First-principles data

* antiperovskite La3AlN in Pm-3m: PBEsol bulk modulus 72 GPa
* TaC in P-62m: PBEsol resistivity times mean free path, ρλ (along c) 11.00 10⁻¹⁶ Ω m²
* w-indium mononitride, -1.2% (0001) biaxial strain: PBEsol volume 15.2 Å³/atom; vs lab value: unstrained InN (P63mc): volume = 15.39 Å³/atom (diffraction)
* chalcopyrite CuTlTe$_2$: r²SCAN density 6.907 g/cm³, mean distance to the nearest neighbour 2.660 Å, lattice constant a 6.305 Å, lattice constant c 12.65 Å, mean distance from the Te site to its 2 nearest neighbours 2.576 Å